Computed values

We ran PBE+D3(BJ) on a sheet of Nb₂O₅ [P2₁/m] (1L) and found that its electron affinity is 6.4 eV. As measured, Nb2O5 (phase not stated) has an electron affinity of 4.33 eV.

When Sc2GeHfO7 [Cm] is calculated with PBEsol, the volume is 13 Å³ per atom.

We ran vdW-DF-C09 on NbSTe [R3m] and found that its volume is 22 Å³ per atom.

When ordered NaTa₀.₅Nb₀.₅O₃ [P4/m] is calculated with PBEsol, the highest zone-centre vibration of the computed cell is 885.1 cm⁻¹.

When Hf₃AsPS₃ [P6̄] is calculated with PBEsol (remark: doubtful: the cell and its end members may not have kept one structure), the energy of mixing from Hf3As2S3 and Hf3P2S3 in the P-62m structure is -2.186 meV/atom.

When bcc Fe is calculated with PBEsol, the volume is 11 Å³ per atom. In experiments on Fe (Im-3m), the volume is 11.73 Å³/atom (diffraction).

When a (010)-oriented FeCoB₂ surface [Pmc2₁] (slab thickness = 7.9 Å) is calculated with PBE, the net moment is 0.5 μB per atom.

When a (111)-oriented L12 NbCo₃ surface (slab thickness = 8.3 Å) is calculated with PBE, the density of states within about 0.2 eV of the Fermi level is 1.579 states/eV per atom.

We ran PBE on ordered Ga₀.₅Sc₀.₂₅In₀.₂₅N [Pmmm] and found that its volume is 11 Å³ per atom.

When a sheet of ordered Mo₀.₇₅W₀.₂₅SSe [R3m] (1L) is calculated with HSE06 (remark: doubtful), the electron affinity is 3.6 eV.

We ran r2SCAN+rVV10 on the (010) surface of TiTaO4 [Cmmm] (10.1 Å film) and found that its theoretical band gap is 0.0 eV.

When a (100)-oriented PbCaO₂ surface [Pmma] (slab thickness = 4.9 Å) is calculated with PBE, the mean distance to the nearest neighbour is 2.241 Å, the distance between the film's outermost nuclei is 2.662 Å and the shortest distance between two atoms is 2.179 Å.

When a (001)-oriented Zr₂TiC₃ surface [Immm] (slab thickness = 14.6 Å) is calculated with PBEsol, the work function is 3.3 eV.

We ran LDA on neutral antisite arsenic on the antimony sublattice (site 1 of 4) in InGa₅As₂Sb₄ [P1] (calculated in a cell of 24 atoms) and found that its theoretical gap between filled and empty levels is 0.000 eV.

When ordered Na₀.₅Li₀.₅H [P4/mmm] is calculated with r2SCAN+D3(BJ)-ATM, the volume is 11 Å³ per atom.

When a (100)-oriented Ti₃NbN₄ surface [I4/mmm] (slab thickness = 4.3 Å) is calculated with PET-OMat-S (machine-learned potential), the surface energy is 1.1 J/m².

We ran r2SCAN+rVV10 on a sheet of ordered NbS₀.₅Te₀.₅Se (remark: doubtful: it includes the strain energy of another functional's geometry) and found that its energy of mixing from Nb2SSe3 and Nb2STe3 as such sheets is -2.658 meV/atom.

We ran rev-vdW-DF2 on a sheet of alpha-GeSe [Pnma] (1L) and found that its theoretical band gap is 1.1 eV. Measurements on GeSe (Pnma) find a band gap of 1.26 eV (nanostructure, 4 layers, diffuse reflectance).

We ran PBEsol on SnSi₂O₆ [C2] and found that its lattice constant a is 9.198 Å, its lattice constant b is 4.871 Å and its lattice constant c is 5.687 Å.

When ordered Al₀.₅Ga₀.₅F₃ [R3̄] is calculated with PBE0 (remark: doubtful: it includes the strain energy of another functional's geometry), the energy of mixing from GaF3 and AlF3 in the R-3c structure is 3.565 meV/atom.

We ran PBE on the (010) surface of CoAgSn2 [Pmn21] (6.9 Å film) and found that its density of states within about 0.2 eV of the Fermi level is 0.906 states/eV per atom.

When neutral antisite tungsten on the tantalum sublattice in TaWS₄ [P6̄m2] (vs. pure elements, 24 atoms/cell) is calculated with PBE+D3(BJ), the defect formation energy is 0.6 eV.

We ran revPBE on Na substituting for Sr in BaSrGa3Al [P3m1] (1 in 4) (remark: doubtful: it includes the strain energy of another functional's geometry) and found that its substitution energy is 1.3 eV.

We ran PBE on a (100)-oriented ordered MoAs₀.₅P₀.₅ surface [Pmn2₁] (slab thickness = 8.3 Å) and found that its density of states within about 0.2 eV of the Fermi level is 0.785 states/eV per atom.